First-principles data

TiAu2Zn (P4/mmm) (on the lattice of ScAu2Zn) was studied in DFT-PBEsol, where its resistivity times mean free path, ρλ (mean over directions) equals 10.45 10⁻¹⁶ Ω m², its resistivity times mean free path, ρλ (in the basal plane) equals 10.11 10⁻¹⁶ Ω m² and its resistivity times mean free path, ρλ (along c) equals 11.22 10⁻¹⁶ Ω m². Within DFT-PBEsol, CaZrO₃ (R3c) is found to have a long-wavelength refractive index (mean over directions) of 2.128 and a birefringence (extraordinary less ordinary index) of -0.043. Experimentally, CaZrO3 (orthorhombic perovskite, Pnma) has a refractive index of 2.06 (at 589 nm, greatest principal value). Within WC, MgCu₂Zn₃ (Cmmm) is found to have a density of states within about 0.4 eV of the Fermi level of 0.286 states/eV per atom. Within DFT-r2SCAN, CaNiSi₂ (P6₃/mmc) is found to have a volume of 17.2 Å³/atom. Within DFT-r2SCAN, Hf₃MoCN₃ (Pm3̄m) is found to have a density of states within about 0.2 eV of the Fermi level of 0.253 states/eV per atom, a spin polarisation near the Fermi level of -20.11 % and a largest spin moment on one atom of 1.353 μB. Within DFT-PBEsol, InGaO₃ II is found to have a lowest optical phonon at the zone centre (negative if imaginary) of 82.83 cm⁻¹, a mean electronic relative permittivity of 4.606 and a long-wavelength refractive index (mean over directions) of 2.146. La₂Au₂S₅O (P1) was studied in DFT-r2SCAN, where its density equals 6.171 g/cm³, its mean distance to the nearest neighbour equals 2.347 Å, its lattice constant a equals 4.307 Å, its lattice constant b equals 7.353 Å, its lattice constant c equals 7.482 Å and its mean distance from O to its nearest neighbour equals 2.145 Å. Within DFT (LDA), BaSrTa₂N₂O₄ (I4mm) (remark: doubtful: it includes the strain energy of another functional's geometry) is found to have a formation energy of -2.70 eV/atom. Within DFT-HSE06, Mo5W3 (P4/mmm) (on the lattice of Ta5W3) is found to have a calculated band gap of 0.00 eV. Within HISS+SOC, MgCd5Se6 (R3) is found to have a calculated band gap of 2.12 eV. Within PET-MAD-S 1.6 (machine-learned potential), MgLa₂N₂ (I4/mmm) (remark: without LO-TO splitting) is found to have a highest zone-center phonon of 334 cm-1. Fr₂CaH₄ (I4/mmm) was studied in DFT-PBEsol, where its formation energy equals -0.33 eV/atom. Within DFT-HSE06, CuBS2 (I-42d) is found to have a calculated smallest direct gap of 2.786 eV. When it is measured, the band gap is 3.61 eV (powder, UV-Vis diffuse reflectance). Within SOGGA11, CuHgInS₃ (P1) is found to have a highest zone-centre vibration of the computed cell of 310.8 cm⁻¹. Within DFT-HSE06, Ca2AlNbO6 (I4/m) (on the lattice of Sr2AlNbO6) is found to have a calculated band gap of 4.79 eV. TiNi₂B₂ (I4/mmm) was studied in DFT-PBEsol, where its formation energy equals -0.65 eV/atom. Within PET-OMAD-S (machine-learned potential), TaS₄ (P4/mcc) is found to have a volume of 18.1 Å³/atom. Within HSEsol, antiperovskite Sr3SnO (Pm-3m) is found to have a volume of 26.4 Å³/atom. AgCuAl₂Se₄ (I4̄2m) was studied in DFT-r2SCAN, where its bulk modulus equals 67 GPa. Ag₂ScInBr₆ (R3) was studied in PET-MAD-S 1.6 (machine-learned potential), where its formation energy equals -1.20 eV/atom. Gd₃CsNa₂S₆ (C2/m) was studied in DFT-r2SCAN, where its volume equals 26.4 Å³/atom. Within SOGGA, ScIn₂N₃ (P3̄m1) is found to have a lowest optical phonon at the zone centre (negative if imaginary) of 108.8 cm⁻¹. Within PET-OMAD-S (machine-learned potential), Pt₅Tl (Cmmm) is found to have a volume of 15.9 Å³/atom. PtAu₅ (Cmmm) was studied in SevenNet-l3i5 (machine-learned potential) (remark: without LO-TO splitting), where its highest zone-center phonon equals 123 cm-1. Sn2As2Te5 (P-3m1) (+2% biaxial strain in the (0001) plane) was studied in rVV10, where its energy relative to the unstrained cell equals 5.213 meV/atom and its mean in-plane stress, positive in tension equals 1.312 GPa. Within DFT (LDA), In₂HfN₂ (R3̄m) is found to have a lowest optical phonon at the zone centre (negative if imaginary) of 30.26 cm⁻¹. Cs₂TiF₄Cl₂ (C2/m) (under biaxial strain of +1.6% in the (001) plane) was studied in DFT-PBEsol (remark: without LO-TO splitting), where its highest zone-center phonon equals 585 cm-1. Within WC, CrAu₃ (Pm3̄m) (remark: not the ground state) is found to have a density of states within about 0.4 eV of the Fermi level of 0.470 states/eV per atom and a largest spin moment on one atom of 3.566 μB. Ta₈AlGaGe₂ (P422) was studied in PET-OMAD-S (machine-learned potential), where its lowest optical phonon at the zone centre (negative if imaginary) equals 87.43 cm⁻¹. CsK₂Tl₃I₆ (Cm) was studied in AM05 (remark: doubtful: it includes the strain energy of another functional's geometry), where its energy of mixing from KTlI2 and CsTlI2 in the R3m structure equals 2.722 meV/atom. Hf2TaZr3N6 (R32) was studied in SevenNet-l3i5 (machine-learned potential) (remark: without LO-TO splitting), where its highest zone-center phonon equals 716 cm-1. Au₂Te₂S (C2/m) was studied in DFT-PBEsol, where its volume equals 25.8 Å³/atom.